1. CaYCuSe3 (space group Cmcm): PBEsol (remark: doubtful) static k value 18.0
2. 1T-platinum ditelluride, -1% uniaxial deformation along [112̄0]: PBEsol (remark: doubtful: it relaxed to a cell whose proportions differ from the given one's by over 8%; without LO-TO splitting) highest Γ-point phonon frequency 172 cm⁻¹
3. BaN₃V (space group Cmcm): HSE12s (remark: doubtful) computed electronic band gap 0.47 eV
4. Ag₃Se₂TaTe₂ (space group Cmm2): MS2 (remark: doubtful: it includes the strain energy of another functional's geometry) formation enthalpy -0.28 eV per atom
5. Mg₂SSe₃TeZn₃ (space group Cm): r2SCAN direction-averaged optical dielectric constant 5.578, long-wavelength refractive index n∞ averaged over polarisation directions 2.362
6. Al₂BaMgSi (space group Imm2): r2SCAN (remark: doubtful) Drude plasma energy ħω_p averaged over directions 2.376 eV, orientationally averaged ρλ figure of merit 46.12 10⁻¹⁶ Ω m²
7. CaClI (space group C2/m), at 2 GPa: HSE06+D3 computed electronic band gap 5.16 eV
8. Al5P3AsSb (space group R3m): LDA (remark: doubtful: the gap is so narrow that the bands may be crossed or inverted) computed electronic band gap 0.09 eV
9. Al₄Co₅Ge (space group P4/mmm), +0.5% uniaxial deformation along [001]: PBEsol mean density of states in a window of roughly ±0.2 eV centred on EF 0.508 states/eV per atom, spin polarization ratio near the Fermi energy 25.27 %, maximum spin magnetic moment on a single atom 0.556 μ_B, E_strained − E_unstrained 0.094 meV/atom, σ (uniaxial, tension positive) 0.868 GPa
10. Rh₂Zr (space group P6₃/mmc): SevenNet-0 (machine-learned potential) (remark: without LO-TO splitting) highest Γ-point phonon frequency 161 cm⁻¹
11. alpha-B (space group R-3m): r2SCAN volume per atom 7.2 A^3/atom; vs measured: volume 7.32 Å³/atom (diffraction)
12. D019 Fe3Sn (space group P63/mmc): AM05 net magnetization 1.65 μB/atom; vs measured: saturation moment per atom 1.7 μB (single crystal, 2 K, SQUID magnetometry)
13. BrF₄I₃Pb₄ (space group I4mm): rVV10 lowest optical-branch frequency at the BZ center (negative for an imaginary mode) 41.33 cm⁻¹
14. Ge₂Se₃Sn₂Te (space group Pm), +4.5% uniaxial deformation along [010]: rVV10 lowest optical-branch frequency at the BZ center (negative for an imaginary mode) 19.87 cm⁻¹
15. Bi₃K₃S₂Se₃Te (space group Cm): PET-MAD-S 1.6 (machine-learned potential) volume per atom 30.6 A^3/atom
16. B₂CrFe (space group Amm2): MS-B86bl volume per atom 8.2 A^3/atom
17. CdGaSc₂ (space group Immm): r2SCAN volume per atom 20.2 A^3/atom
18. C₂Cs₂Pd (space group P3̄m1): HSE06 computed direct gap Eg,dir 2.628 eV
19. AlGaIn₂Se₆ (space group P1): LDA (remark: doubtful: it includes the strain energy of another functional's geometry) formation energy referenced to the Cc phases of InAlSe₃ and InGaSe₃ 0.537 meV/atom
20. β-As2Te3 (space group R-3m), +0.8% biaxial strain in the (0001) plane: BEEF-vdW volume per atom 30.1 A^3/atom; vs measured: unstrained As2Te3 (C2/m): volume 28.25 Å³/atom (diffraction)
21. As₂Na₂Th (space group P3̄m1), +1.2% (112̄0) biaxial strain: PBEsol volume per atom 26.3 A^3/atom
22. Ba₂BiNbO₆ (space group C2/m), +1.6% uniaxial deformation along [001]: GW (G0W0 from r²SCAN) computed electronic band gap 2.93 eV; vs measured: Ba2BiNbO6 (double perovskite, R-3): band gap 2.8 eV (film, 300 K, UV-vis-NIR absorption)
23. IrMgRuTi (space group F4̄3m), -1% (111) biaxial strain: PET-MAD-S 1.6 (machine-learned potential) volume per atom 14.3 A^3/atom
24. Ba₂NO₃Ta (space group Cmcm): HSE06 formation enthalpy -2.56 eV per atom
25. Ta5Ni (space group P-1): PET-OMat-S (machine-learned potential) highest zone-center phonon frequency of the computed cell 185.7 cm⁻¹
26. IrPd (space group P6̄m2): PET-OMAD-S (machine-learned potential) (remark: without LO-TO splitting) highest Γ-point phonon frequency 216 cm⁻¹
27. C₄SiTaTi₂ (space group P3m1), under uniaxial strain of -2.4% in the [0001] direction, other dimensions fixed: OFR2 mean density of states in a window of roughly ±0.2 eV centred on EF 0.260 states/eV per atom, E_strained − E_unstrained 7.285 meV/atom, σ (uniaxial, tension positive) -7.122 GPa
28. Al₅IrRh₄ (space group P4/m): PBEsol formation enthalpy -1.06 eV per atom
29. Al₃Si₂ (space group R3̄m), with the lattice vectors of Ga₂Al₃: PBEsol ρ0λ along c 5.412 10⁻¹⁶ Ω m²
30. CdMgTe₄Zn₂ (space group P4̄m2): PET-OMat-S (machine-learned potential) volume per atom 32.4 A^3/atom
31. ThCr2Si2-type BaRu2As2 (space group I4/mmm): r2SCAN lattice parameter a 4.162 angstrom, lattice constant c 12.40 angstrom, volumetric mass density 7.563 g/cm3, average nearest-neighbour interatomic distance 2.631 angstrom; vs measured: a = 4.152, c = 12.25 Å (ThCr2Si2-type tetragonal, 300 K, powder XRD)
32. PdY (space group Cmcm): r2SCAN volumetric mass density 7.275 g/cm3, average nearest-neighbour interatomic distance 2.906 angstrom, lattice parameter a 3.721 angstrom, unit cell dimension b 10.47 angstrom, lattice constant c 4.577 angstrom, mean Pd-site bond distance (CN = 9) 2.964 angstrom